{"compound": "SrRu₃O₁₂", "space_group": "R3c", "method": "r2SCAN", "volume per atom [A^3/atom]": 20}
{"compound": "Ir₃Ge₇", "space_group": "Im-3m", "method": "r2SCAN", "volume per atom [A^3/atom]": 16}
{"compound": "BaAg₂TiS₄", "space_group": "I222", "method": "r2SCAN", "volume per atom [A^3/atom]": 24}
{"compound": "SrZr₄(AsO₄)₆", "space_group": "R-3", "method": "r2SCAN", "volume per atom [A^3/atom]": 16}
{"compound": "cubic perovskite CsCdF₃", "method": "r2SCAN", "volume per atom [A^3/atom]": 18}
{"compound": "Sr2NdSbO6", "space_group": "P21/c", "method": "r2SCAN", "volume per atom [A^3/atom]": 15}
{"compound": "NaBa₃TaO₆", "space_group": "R-3c", "method": "r2SCAN", "volume per atom [A^3/atom]": 17}
{"compound": "CsAgBr2", "space_group": "Cmcm", "method": "r2SCAN+rVV10", "volume per atom [A^3/atom]": 33, "experiment": "volume = 33.86 Å³/atom (diffraction)"}
{"compound": "ScSbS₃", "space_group": "P2₁/m", "method": "r2SCAN+rVV10", "volume per atom [A^3/atom]": 23}
{"compound": "In₂O₃", "space_group": "Pnma", "method": "r2SCAN", "volume per atom [A^3/atom]": 12, "experiment": "In2O3 (R-3c): volume = 12.61 Å³/atom (diffraction)"}
{"compound": "pyrochlore Pr₂Sn₂O₇", "method": "r2SCAN", "volume per atom [A^3/atom]": 14}
{"compound": "FeSnSbO6", "space_group": "P42nm", "method": "r2SCAN+U", "volume per atom [A^3/atom]": 11}
{"compound": "Sr2FePdO6", "space_group": "R-3", "method": "r2SCAN+U", "volume per atom [A^3/atom]": 12}
{"compound": "SnS₂", "space_group": "R-3m", "method": "r2SCAN+rVV10", "volume per atom [A^3/atom]": 23}
{"compound": "tetragonal LiYF₄", "method": "r2SCAN", "volume per atom [A^3/atom]": 12, "experiment": "volume = 11.93 Å³/atom (diffraction)"}
{"compound": "KYW₂O₈", "space_group": "C2/c", "method": "r2SCAN", "volume per atom [A^3/atom]": 13, "experiment": "volume = 13.10 Å³/atom (diffraction)"}
{"compound": "Na₃Ca₃GaP₄", "space_group": "P6₃mc", "method": "r2SCAN", "volume per atom [A^3/atom]": 23, "experiment": "volume = 23.31 Å³/atom (200 K, diffraction)"}
{"compound": "Sr₆ZnNb₂O₁₂", "space_group": "C2/m", "method": "r2SCAN", "volume per atom [A^3/atom]": 14}
{"compound": "SrLaCuGaO5", "space_group": "Cm", "method": "r2SCAN", "volume per atom [A^3/atom]": 14}
{"compound": "ThSiTe", "space_group": "I4/mmm", "method": "r2SCAN+rVV10", "volume per atom [A^3/atom]": 27}
{"compound": "CeP₅", "space_group": "P2₁/m", "method": "r2SCAN", "volume per atom [A^3/atom]": 21}
{"compound": "ilmenite CdTiO₃", "method": "r2SCAN", "volume per atom [A^3/atom]": 12, "experiment": "volume = 11.85 Å³/atom (diffraction)"}
{"compound": "Cs₆Fe₂O₅", "space_group": "C2/m", "method": "r2SCAN+U+rVV10", "volume per atom [A^3/atom]": 25}
{"compound": "Sc₂AsS", "space_group": "R-3m", "method": "r2SCAN", "volume per atom [A^3/atom]": 19}
{"compound": "CaSiF₆", "space_group": "Fm-3m", "method": "r2SCAN", "volume per atom [A^3/atom]": 15}
{"compound": "MnGe₂Te₄", "space_group": "R-3m", "method": "r2SCAN+rVV10", "volume per atom [A^3/atom]": 27}
{"compound": "CaYCuSe₂S", "space_group": "Cmcm", "method": "r2SCAN", "volume per atom [A^3/atom]": 22}
{"compound": "Ba₄LaIr₃O₁₂", "space_group": "C2/m", "method": "r2SCAN", "volume per atom [A^3/atom]": 15}
{"compound": "Cu(AsF6)F", "space_group": "Imma", "method": "r2SCAN", "volume per atom [A^3/atom]": 14}
{"compound": "Ba₃NbO₆", "space_group": "P1", "method": "r2SCAN", "volume per atom [A^3/atom]": 18}
{"compound": "MnZrF₆", "space_group": "R-3", "method": "r2SCAN+U", "volume per atom [A^3/atom]": 16}
{"compound": "Eu₂ZnP₂", "space_group": "Cmc2₁", "method": "r2SCAN", "volume per atom [A^3/atom]": 23, "experiment": "volume = 24.29 Å³/atom (200 K, diffraction)"}